DFT results

AgNCO in Cmcm / HSE06+D3 (remark: doubtful: it relaxed to a cell whose proportions differ from the given one's by over 8%) / volume per atom 15.9 Å³/atom
CuZn2P2O8 in P-1, -2.4% biaxial strain in the (100) plane / HSE06 / volume per atom 10.9 Å³/atom
9R-barium ruthenate in R3̄m, -2% biaxial strain in the (0001) plane / PBEsol / volume per atom 13.0 Å³/atom [experimental value: unstrained BaRuO3 (R-3m): volume 13.78 Å³/atom (diffraction)]
MgHg₂Pb₂Te₅ in Imm2 / r2SCAN / volume per atom 39.7 Å³/atom